DFT results

* tetragonal Hg3 Se2 Sn1 Te2 (P4/mmm): LAK (remark: doubtful: it includes the strain energy of another functional's geometry) formation energy 0.10 eV/atom
* cubic Ag15 Cl3 P4 S16 (I4̄3d), under biaxial strain of +3% in the (110) plane, other dimensions fixed: r²SCAN+D3(BJ) computed band gap 1.64 eV
* tetragonal Mg1 Sn4 Te5 (I4/m): MACE-MPA-0 (machine-learned potential) shear modulus (Hill average) 19.85 GPa, Young's modulus (Hill average) 50.15 GPa, elastic constant C11 77.96 GPa, elastic constant C12 17.76 GPa, elastic constant C13 9.92 GPa, elastic constant C33 86.50 GPa
* tetragonal Hf2 Si1 (I4/mcm), [100] axis strained uniaxially by +3%: HSE06 computed band gap 0.00 eV
* TiTaMoIr (F-43m): PET-OMat-S (machine-learned potential) (remark: without LO-TO splitting) highest zone-center phonon 242 cm-1
* mu-Nb6Co7 (R-3m), at 15 GPa: PBEsol volume 12.5 Å³/atom
* Mg7S5Se2 (R-3m): LDA computed smallest direct gap 2.706 eV
* orthorhombic C1 Mo1 V2 (Cmcm): PBEsol volume 11.1 Å³/atom
* tetragonal Co5 Fe1 Ga4 (P4/mmm), under biaxial strain of +1.6% in the (100) plane, other dimensions fixed: PBEsol+DMFT largest lasting moment of a d shell in the paramagnet 2.555 μB, largest instantaneous moment of a d shell 2.770 μB
* cubic Ni3 Ru1 (Pm3̄m): PBEsol density of states within about 0.2 eV of the Fermi level 1.768 states/eV per atom, shear modulus (Hill average) 109.2 GPa, Young's modulus (Hill average) 287.2 GPa, elastic constant C11 347.6 GPa, elastic constant C12 214.6 GPa, elastic constant C44 152.3 GPa
* TbCuAs2 (P4/nmm), -0.75% biaxial strain in the (001) plane: r²SCAN volume 18.5 Å³/atom [experiment: unstrained TbCuAs2 (P4/nmm): volume 18.83 Å³/atom (293 K, diffraction)]
* monoclinic Ge1 Mn16 Si1 (C2/m): r²SCAN+rVV10 density of states within about 0.4 eV of the Fermi level 1.141 states/eV per atom
* monoclinic Au1 Bi1 Sn2 (P2₁/m): PBEsol density of states within about 0.2 eV of the Fermi level 0.497 states/eV per atom
* rhombohedral Hg2 Mg3 S1 Te4 (R3m), [11̄00] axis strained uniaxially by +3%: PBEsol energy relative to the unstrained cell 3.429 meV/atom, uniaxial stress, positive in tension 1.196 GPa
* tetragonal Cu2 Ta3 (I4/mmm): HSE06 computed band gap 0.00 eV
* triclinic Au1 Cu1 In2 Pd6 (P1̄), biaxially strained by -1.6% in the (001) plane: r²SCAN lattice constant a 4.649 Å, lattice constant b 7.515 Å, lattice constant c 9.577 Å, density 12.10 g/cm³, mean distance to the nearest neighbour 2.693 Å, shortest distance from Cu to its first shell of neighbours 2.653 Å
* monoclinic F2 Pt1 S2 (C2/m): r²SCAN+rVV10 computed band gap 0.00 eV
* Pd6NiBi (P4/mmm), -2% uniaxial strain along [001]: PET-OMat-S (machine-learned potential) volume 15.9 Å³/atom
* cubic C1 Ga1 Ru3 (Pm3̄m): WC density of states within about 0.2 eV of the Fermi level 1.017 states/eV per atom
* tetragonal Fe7 Ge1 (I4/mmm): PET-OMat-S (machine-learned potential) (remark: without LO-TO splitting) highest zone-center phonon 289 cm-1
* tetragonal Al2 Co1 Mn1 Rh2 Ti2 (P4̄m2): PBEsol density of states within about 0.2 eV of the Fermi level 0.330 states/eV per atom
* trigonal Al1 As1 Ga1 P1 (P3m1), biaxially strained by +1.5% in the (0001) plane: QSGW computed band gap 2.25 eV
* tetragonal Al2 Mn1 (P4/mmm), keeping the MnGa₂ lattice: optPBE-vdW magnetic moment 0.44 μB/atom
* In5BAlP7 (R3m): PET-MAD-S 1.6 (machine-learned potential) (remark: without LO-TO splitting) highest zone-center phonon 707 cm-1